Simulation summary

Q: What does DD-r2SCANH give for cubic diamond (carbon) (strained +4.5% in shear between [110] and [001])?
A: The calculated bandgap energy is 5.38 eV.
Experimentally, unstrained C (diamond, Fd-3m) has a band gap of 5.4 eV (0 K).

Q: What does LDA give for α-cobalt metal (P6₃/mmc, no. 194) (uniaxial [11̄00] strain of +2%) (remark: without LO-TO splitting)?
A: The top zone-centre optical mode is 277 1/cm.

Q: What does HISS give for Be₅Sc (P6/mmm, no. 191)?
A: The volume per atom is 10.3 A^3/atom.

Q: What does HSE give for SrYAgSe₃ (Cmcm, no. 63)?
A: The volume per atom is 25.8 A^3/atom.

Task: estimate the HSE result for zincblende magnesium monosulfide.
Answer: volume per atom 22.7 A^3/atom
Measurements on MgS (Fm-3m) find a volume of 17.61 Å³/atom (diffraction).

Task: estimate the HSE result for LaLiO2 (P63/mmc).
Answer: calculated bandgap energy 4.56 eV

Task: estimate the HSE06+D3(BJ) result for HfSnPtSe₆ (R3, no. 146) ((0001) in-plane biaxial strain of +2.4%, no out-of-plane cell relaxation).
Answer: softest optical mode frequency at q = 0 (negative if unstable) 37.90 1/cm

Q: What does r²SCAN give for AgCuIn₂Te₄ (I4̄2m, no. 121) (+1% isotropic strain within the (001) plane) (remark: without LO-TO splitting)?
A: The top zone-centre optical mode is 171 1/cm.

Q: What does WC give for Zn₂TiPbO₆ (R3, no. 146) (remark: doubtful: it includes the strain energy of another functional's geometry)?
A: The E_form is -1.74 eV atom⁻¹.

Task: estimate the r²SCAN result for ZrSn₂S₂Se₄ (P3m1, no. 156).
Answer: harmonic mean of the directional hole effective masses 0.620 m₀

Task: estimate the PET-OMat-S (machine-learned potential) result for HfV₂Al₂In₂ (Imm2, no. 44).
Answer: E_form -0.05 eV atom⁻¹

Q: What does revTPSS give for Sc₂TaNbGe₂ (P4̄m2, no. 115)?
A: The volume per atom is 18.7 A^3/atom.